First-principles data

We ran GW (G0W0 from PBE) on ordered MoSe₁.₅Te₀.₅ (P3m1) (+1% equibiaxial strain in (0001), other strain components zero) and found that its calculated minimum direct band gap is 1.377 eV. In the lab, MoSe1.5Te0.5 (alloy, P63/mmc) shows an optical gap of 1.42 eV (1 layer, photoluminescence peak).
We ran DFT (LDA) on GeBiSbTe₄ (R3m) and found that its V/N is 29.6 Å³/atom.
When RhCo3 (Cmmm) is calculated with DFT-PBE, the ΔEf is 0.05 eV/atom.
We ran DFT-r2SCAN on Zn2InAlO5 (P63/mmc) (-1% biaxial strain in the (0001) plane) and found that its cell length a is 3.217 Å, its cell length c is 22.52 Å, its mass density is 5.801 g cm⁻³, its average nearest-neighbor distance ⟨dNN⟩ is 1.944 Å, its distance from aluminum to the closest atom in its first coordination shell is 1.857 Å and its largest Al–ligand distance in the first coordination shell is 1.887 Å. Experimentally, unstrained Zn2InAlO5 ((1,2)-type, P63/mmc) has a = 3.295, c = 22.56 Å.
When α-quartz GeO₂ (P3₂21) is calculated with HSE06@PBE, the calculated band-gap energy is 5.29 eV. In experiments on it, the band gap is 6.6 eV (hexagonal, quartz type).
When HgMnF₅ (P2₁/c) is calculated with PBE+U, the V/N is 15.4 Å³/atom.
We ran DFT-PBEsol on C40 VSi₂ (P6₂22) and found that its ΔEf is -0.59 eV/atom. When it is measured, the formation enthalpy is -125.52 kJ/mol (298 K).
When B5AlN5P (P3m1) is calculated with DFT (LDA), the near-Fermi-level density of states (DOS, window half-width ≈ 0.4 eV) is 0.041 states/eV per atom.